Simulation summary

Calculations on Rb2NaTa3O9 [P-3m1] with DFT-HSE06 yield a calculated band gap Eg of 3.54 eV. With WC, we obtain for Zn3CdO4 [Pmmm] a calculated band gap Eg of 0.00 eV. Experimentally, Zn3CdO4 (alloy, P63mc) has a band gap of 2.46 eV (film, near-band-edge luminescence).